LaNiGe (space group P63/mmc), (11-20) surface, 8.2 Å film by HSE06 -> work function 3.70 eV
intermetallic IrRh$_{2}$Zn(100) surface (space group I$\bar{4}$m2), 7.6 Å film by HSE06 -> work function 4.93 eV
intermetallic Ba$_{2}$In(100) surface (space group Pnma), 7.8 Å film by PBEsol -> work function 2.33 eV
Ti$_{2}$NbB$_{4}$ (titanium niobium boride) (space group Immm), (100) slab, 7.6 Å film by v2-sregTM -> work function 4.03 eV
intermetallic VMo(100) surface (space group Pmmn), 9.2 Å film by r²SCAN -> work function 4.13 eV
intermetallic Sc$_{3}$RuPt$_{2}$(110) surface (space group P4/mmm), 7.0 Å film by r²SCAN -> work function 3.99 eV
RuCoCuAl (space group F-43m), (110) surface, 6.1 Å film by HISS (remark: doubtful: the cell's symmetry or starting geometry may have kept it from a lower structure) -> work function 4.55 eV
BaPdGe (barium palladium germanide) (space group P2$_{1}$3), (110) slab, 14.3 Å film by rev-vdW-DF2 -> work function 2.68 eV
NbPt2 (space group I4/mmm), (110) surface, 7.2 Å film by vdW-DF-cx -> work function 4.59 eV
intermetallic Ir$_{4}$Ni$_{5}$(100) surface (space group I4/mmm), 7.8 Å film by PBEsol -> work function 4.80 eV
intermetallic RhPt$_{3}$(11$\bar{2}$0) surface (space group R$\bar{3}$m), 6.9 Å film by vdW-DF-cx -> work function 4.87 eV
ReSeTe(110) surface (space group F$\bar{4}$3m), 9.0 Å film by r2SCAN+rVV10 -> work function 5.03 eV
NdRh2Ge2 (neodymium rhodium germanide) (space group I4/mmm), (100) surface plane, 4.1 Å film by PBEsol+SOC -> work function 4.16 eV
tellurium (Te) (space group Pm$\bar{3}$m), (110) slab, 11.1 Å film by HSE12s+SOC -> work function 4.87 eV [observed: Te (P3121): work function 4.95 eV]
intermetallic RhIn$_{2}$(10$\bar{1}$0) surface (space group P$\bar{6}$2m), 19.2 Å film by r²SCAN -> work function 4.29 eV
intermetallic LaPt, (110)-oriented slab, about 13 Å thick, with Gd for the outermost La by HISS -> work function 3.52 eV
intermetallic Zr$_{2}$NbIn(110) surface (space group P4/mmm), 7.5 Å film by rMS-RPBEl -> work function 4.03 eV
Ir4CoAl5 (space group P4/mmm), (101) surface, 11.6 Å film by PBEsol -> work function 4.22 eV
ZrSb (zirconium antimonide) (space group Cmcm), (010) slab, 15.6 Å film by r²SCAN -> work function 4.56 eV
SSb$_{4}$Te$_{5}$, neutral Sb antisite on the Te site (SbTe) (site 2 of 3) in a sheet, 40-atom cell by MGGAC (remark: doubtful) -> work function 5.10 eV
La$_{2}$PtAl$_{6}$Si$_{4}$ (lanthanum platinum aluminum silicide) (space group R$\bar{3}$m), (10$\bar{1}$1) slab, 7.2 Å film by PBEsol -> work function 3.63 eV
Zn4Al (space group R-3m), (0001) surface, 10.9 Å film by LDA -> work function 4.47 eV
intermetallic MoPt$_{3}$Pd$_{3}$, (0001)-oriented slab, about 9 Å thick (on the ordered crystal's own axes), with Cu for the outermost Pd by PBEsol -> work function 5.07 eV
aluminum diboride (AlB$_{2}$), (10$\bar{1}$1)-oriented slab, about 10 Å thick, with In for the outermost Al by sX-LDA (remark: doubtful) -> work function 3.44 eV